Simulation summary

Calculations on Ba2BiInSe5 in Cmc21 with r²SCAN+rVV10 yield a ΔE for loss of solid elemental Se of 0.97 eV per Se atom and a first-step mass loss due to Se release of 11.9 %.
With r²SCAN+U, we obtain for Cu2Mg3Co5O10 in P-1 a theoretical density of 5.69 g/cc and an energy relative to competing phases of 49 meV per atom.
With DFT-r2SCAN, we obtain for Sc2Au2Tl in P4/mbm an E_f of -0.71 eV/atom.
With DFT-r2SCAN, we obtain for TiCrAl6 in P4/mmm an incompressibility of 110 GPa.
With DFT-r2SCAN, we obtain for Sc2Ru5B4 in Pbam an E_f of -0.68 eV/atom.
Calculations on Li2MgBr4 in Cmmm with DFT-r2SCAN yield a volume per atom of 23.7 Å3/atom.
Calculations on Li5Fe2N4 in C2 with r²SCAN+rVV10 yield a net magnetization of 0.09 Bohr magnetons per atom.
Calculations on CoFeSc2O6 in R3 with DFT-PBE yield a net magnetization of 0.00 Bohr magnetons per atom.
With DFT-PBE, we obtain for CaCu2Si2 in I4/mmm a theoretical density of 4.52 g/cc, an energy relative to competing phases of -50 meV per atom, an atomisation energy per atom of 4.02 eV/atom and a DOS at the Fermi level of 0.31 per eV per atom.
As measured, Li2MnF6 (P-3m1) has a volume of 10.44 Å³/atom (diffraction). With DFT-PBE, we obtain for Li2MnF6 in P42/mnm a volume per atom of 10.8 Å3/atom.
Calculations on NaHg4Sb3 in R-3m with DFT-PBE yield an E_f of -0.03 eV/atom.
With DFT-r2SCAN, we obtain for LuYN2 in R-3m an E_f of -2.00 eV/atom.
Calculations on NaWN2 in P63/mmc with DFT-r2SCAN yield a volume per atom of 11.0 Å3/atom.
With a Pourbaix diagram (r²SCAN+rVV10, with tabulated energies of ions and oxides), we obtain for Ca2Mn3O8 in C2/m a highest atomic fraction in aqueous or gaseous species (excluding O and H atoms) at pH 14 over the potential range 0.6 to 1.5 V of 100 %, a PBR based on oxygen-containing solid products at the largest decomposition driving force (pH 14, 0.6 to 1.5 V) of 0.0 and a max. ΔG_pbx (pH 14, 0.6 to 1.5 V) of 0.12 eV/atom.
With DFT-r2SCAN, we obtain for HfRuSb in P-62m a net magnetization of 0.00 Bohr magnetons per atom.
Calculations on NpMoB4 in Cmmm with DFT-r2SCAN yield a volume per atom of 10.7 Å3/atom.
With DFT-PBE, we obtain for ZrFe6Sn6 in P6/mmm a volume per atom of 17.1 Å3/atom.
With r²SCAN+rVV10, we obtain for Li2V5F12 in R-3 a theoretical density of 3.88 g/cc, an energy relative to competing phases of 23 meV per atom and an atomisation energy per atom of 5.09 eV/atom.
With DFT-PBE, we obtain for HfGeO4 in I41/a a rigidity modulus of 89.5 GPa and a tensile modulus of 235 GPa.
As measured, HfSi2 (Cmcm) has a density of 8030 kg/m³, or 8.03 g/cm³ (C49). Calculations on C49 hafnium disilicide with DFT-r2SCAN yield a theoretical density of 8.02 g/cc, an energy relative to competing phases of 10 meV per atom, an atomisation energy per atom of 5.79 eV/atom and a DOS at the Fermi level of 0.21 per eV per atom.
With DFT-PBE, we obtain for TmZrPd4Sn2 in R-3m a theoretical density of 10.22 g/cc, an energy relative to competing phases of 10 meV per atom and a DOS at the Fermi level of 0.46 per eV per atom.
Calculations on sodium hexafluorophosphate in Fm-3m with DFT-r2SCAN yield a net magnetization of 0.00 Bohr magnetons per atom.
When CoF3 (R-3c) is measured, the volume is 12.09 Å³/atom (diffraction). With r²SCAN+U, we obtain for CoF3 in P-1 a volume per atom of 15.0 Å3/atom.
Calculations on Fe5Nb2O12 in P1 with r²SCAN+U (remark: the magnetic order is undecided) yield a net magnetization of 0.00 Bohr magnetons per atom.